{"formula": "cubic Ga1 La1 O3", "sg": "No. 221", "xc": "DFT-LDA", "volume [Å³/atom]": 11.5, "experimental value": "Ga1 La1 O3 (Pnma): volume = 11.74 Å³/atom (diffraction)"}
{"formula": "orthorhombic Ag1 C4 N3", "sg": "No. 46", "case": "+0.8% (010) biaxial strain", "xc": "r2SCAN+D3(BJ)", "volume [Å³/atom]": 14.9}
{"formula": "orthorhombic Bi2 O6 Te1", "sg": "No. 64", "case": "-3% (100) biaxial strain", "xc": "r2SCAN meta-GGA", "volume [Å³/atom]": 12.9}
{"formula": "tetragonal Co2 Mo1 Ti1", "sg": "No. 119", "case": "under 10 GPa pressure", "xc": "EAM (force field)", "volume [Å³/atom]": 13.0}
{"formula": "rhombohedral Bi2 S4 Sr3 Te2", "sg": "No. 166", "xc": "r2SCAN+D3(BJ)", "volume [Å³/atom]": 29.4}
{"formula": "orthorhombic Cu2 Sn1 Te3", "sg": "No. 44", "xc": "HSE06 hybrid DFT", "volume [Å³/atom]": 29.0}
{"formula": "hexagonal Ca1 O3 Ru1", "sg": "No. 194", "xc": "DFT (PBEsol)", "volume [Å³/atom]": 11.7, "experimental value": "Ca1 O3 Ru1 (Pnma): volume = 11.29 Å³/atom (diffraction)"}
{"formula": "triclinic C10H10Br2N2", "sg": "No. 2", "case": "under 3 GPa pressure", "xc": "HSE06+D3(BJ)", "volume [Å³/atom]": 9.9}